{"formula": "cubic perovskite PbSnO3", "xc": "LDA", "formation energy [eV atom⁻¹]": -1.64}
{"formula": "RuCoPt2Si8", "sg": "P4mm", "xc": "GGA-PBEsol", "mean atomic volume [Å³/atom]": 14.7}
{"formula": "Ruddlesden–Popper Sr3Ti2O7", "sg": "I4/mmm", "case": "-1.6% uniaxial strain along [110]", "xc": "GGA-PBE", "hole effective mass (harmonic mean over directions) [m_e]": 1.428, "E_strain [meV/atom]": 2.499, "uniaxial stress (tension positive) [GPa]": -3.628}
{"formula": "trigonal Cd3SeTe2", "sg": "P-3m1", "xc": "GGA-PBE", "mean atomic volume [Å³/atom]": 27.2}
{"formula": "rhombohedral InSbSe2Te", "sg": "R3m", "xc": "SevenNet-l3i5+D3(BJ) (machine-learned potential)", "C44 [GPa]": 15.36}
{"formula": "β′-AgZn", "sg": "Pm-3m", "xc": "LDA", "mean atomic volume [Å³/atom]": 14.5, "lab value": "volume 15.72 Å³/atom (diffraction)"}
{"formula": "Pr2MnNiO6 double perovskite", "xc": "PBE+U", "cell parameter a [Å]": 5.484, "b lattice parameter [Å]": 5.573, "length of lattice vector c [Å]": 9.517, "β (conventional cell) [degrees]": 125.1, "lab value": "a = 5.445, b = 5.47 Å (X-ray diffraction, on the paper's own axes)"}
{"formula": "monoclinic CdSnO3", "sg": "C2/m", "xc": "GGA-PBEsol", "remark": "without LO-TO splitting", "ω_max(Γ) [1/cm]": 687}
{"formula": "orthorhombic ordered Sn1.5Ge0.5C", "sg": "Cmc21", "xc": "GGA-PBEsol", "electronic DOS in a window of about ±0.4 eV centered on the Fermi energy [states/eV per atom]": 0.278}
{"formula": "rhombohedral Ca2Si3C", "sg": "R32", "case": "+1.2% uniaxial strain along [1-100]", "xc": "PET-MAD-S 1.6 (machine-learned potential)", "mean atomic volume [Å³/atom]": 17.8}
{"formula": "orthorhombic ordered Ge0.5Si0.5O2", "sg": "Pmn21", "xc": "GLLB-SC", "calculated band gap [eV]": 5.12}
{"formula": "rhombohedral AlBiO3", "sg": "R-3", "case": "+2.4% biaxial strain in the (0001) plane", "xc": "MACE-MPA-0+D3(BJ) (machine-learned potential)", "mean atomic volume [Å³/atom]": 13.8}
{"formula": "rhombohedral ordered PbSe0.25Te0.75", "sg": "R-3m", "xc": "GGA-PBE", "mean atomic volume [Å³/atom]": 33.9}
{"formula": "orthorhombic AsNbO4", "sg": "Cmmm", "xc": "SevenNet-l3i5 (machine-learned potential)", "remark": "without LO-TO splitting", "ω_max(Γ) [1/cm]": 671}
{"formula": "tetragonal Fe2CoAu", "sg": "P4/mmm", "xc": "GGA-PBE", "remark": "without LO-TO splitting", "ω_max(Γ) [1/cm]": 238}
{"formula": "rhombohedral ordered Ga0.2Sc0.8N", "sg": "R-3m", "xc": "PET-OMAD-S (machine-learned potential)", "C44 [GPa]": 98.43, "isotropic Poisson ratio (VRH)": 0.243, "longitudinal wave velocity of the polycrystalline aggregate [km s⁻¹]": 8.469, "polycrystalline transverse sound velocity [km s⁻¹]": 4.936, "Debye temperature from elastic constants [K]": 737.9}
{"formula": "LiLaTi2O6", "sg": "I-42m", "case": "at 3 GPa", "xc": "GGA-PBE", "remark": "doubtful", "electron effective mass m* [m_e]": 0.75}
{"formula": "hexagonal Ag6CTe", "sg": "P-6m2", "xc": "PET-OMAD-S (machine-learned potential)", "formation energy [eV atom⁻¹]": 0.73}
{"formula": "triclinic LiMn8O16", "sg": "P1", "xc": "PBE+U", "magnetic moment per atom [μB per atom]": 1.00}
{"formula": "ordered Hf0.5Zr0.5Si0.5Ge0.5Te4", "case": "2D form, -1% uniaxial strain along a shortest lattice vector", "xc": "optB88-vdW", "E_vac − E_VBM [eV]": 4.20}
{"formula": "cubic Cs2HgBiF6", "sg": "Fm-3m", "case": "at 3 GPa", "xc": "LAK", "total density of states (TDOS) at EF [states/eV per atom]": 0.366}
{"formula": "Ag2YInS4", "sg": "I-4", "xc": "LDA", "lowest Γ-point phonon frequency excluding acoustic modes (imaginary reported as negative) [1/cm]": 27.70}
{"formula": "tetragonal ordered KTa0.5Nb0.5O3", "sg": "P4mm", "case": "-1.5% uniaxial strain along [100]", "xc": "optB88-vdW", "electron effective mass m* [m_e]": 0.41}
{"formula": "4H-ZnS", "sg": "P63mc", "xc": "GGA-PBEsol", "lowest Γ-point phonon frequency excluding acoustic modes (imaginary reported as negative) [1/cm]": 52.19}